First-principles data

DFT-HSE06 gives tetragonal MnNiCu2 (space group I4/mmm) a calculated band gap of 0.0 eV.
DFT-r2SCAN gives orthorhombic NbMo4 (space group Fmmm) a calculated band gap of 0.0 eV.
PBEsol+D3(BJ) predicts that rhombohedral SrZn2TeO6 (space group R-3) has a calculated band gap of 2.4 eV.
DFT-HSE06 gives half-Heusler ZrPtSn (under uniaxial strain of -3% in the [001] direction) a calculated band gap of 1.2 eV.
vdW-DF3-opt2 predicts that monoclinic Ag2HgSnS3Te (space group Cm) has a calculated band gap of 0.0 eV.
AK13 predicts that β-Si3N4 (space group P63/m) (at 3 GPa) has a calculated band gap of 5.6 eV. Measurements on Si3N4 (amorphous) at ambient pressure find a band gap of 5.0 eV (298 K).
AM05 predicts that beta-AlCo (remark: doubtful) has a calculated band gap of 0.0 eV. Experimentally, it has a band gap of 0 eV (metallic, no gap).
LAK predicts that orthorhombic NbZr2TiN2 (space group Amm2) has a calculated band gap of 0.0 eV.
DFT (LDA) predicts that CaMgGe (space group Pnma) (on the lattice of CaMgSi) has a calculated band gap of 0.0 eV.
MS-PBEl predicts that tetragonal La2BiO2 (space group I4/mmm) has a calculated band gap of 0.0 eV.
r2SCAN+rVV10 predicts that 3R-MoSe2 (under uniaxial strain of +0.75% in the [11-20] direction) has a calculated band gap of 0.9 eV. In experiments on MoSe2 (3-layer polytype, R3m), the optical gap is 1.51 eV (nanostructure, 2 layers, photoluminescence).
DFT (LDA) gives monoclinic Mn2W (space group C2/m) a calculated band gap of 0.0 eV.
SCAN predicts that trigonal GaBAs2 (space group P3m1) (biaxially strained by -1.2% in the (0001) plane) has a calculated band gap of 0.2 eV.
HSE03 predicts that cubic ordered W0.5Mo0.5 (space group Fd-3m) has a calculated band gap of 0.0 eV.
DFT-HSE06 gives rhombohedral Ga7NAs6 (space group R3) (with the lattice vectors of Al7NAs6) a calculated band gap of 1.2 eV.
DFT-PBEsol gives tetragonal VAu3Cu2 (space group P4/mmm) (with the lattice vectors of VPd3Cu2) a calculated band gap of 0.0 eV.
DFT-PBEsol predicts that trigonal CaBeSbH (space group P3m1) has a calculated band gap of 1.3 eV.
GW (G₀W₀@r2SCAN) predicts that rhombohedral RbCrF6 (space group R-3) (-3.6% (0001) biaxial strain, out-of-plane dimension fixed) has a calculated band gap of 3.0 eV.
CAM-B3LYP predicts that Ba6SnGeO2 (space group Fm-3m) has a calculated band gap of 1.9 eV.
MN12-SX predicts that rhombohedral CdCN2 (space group R-3m) (+1% (0001) biaxial strain, out-of-plane dimension fixed) has a calculated band gap of 3.2 eV.
PBE0-1/3+SOC gives monoclinic Pt2Ge2TeS (space group P21) (at 5 GPa) a calculated band gap of 1.8 eV.
DFT-r2SCAN predicts that MgZn4Te5 (space group I-4m2) has a calculated band gap of 1.9 eV.
HISS gives V2GeSi3 (space group Amm2) a calculated band gap of 0.0 eV.
HSE12 predicts that cubic HfAuZn2 (space group F-43m) has a calculated band gap of 0.0 eV.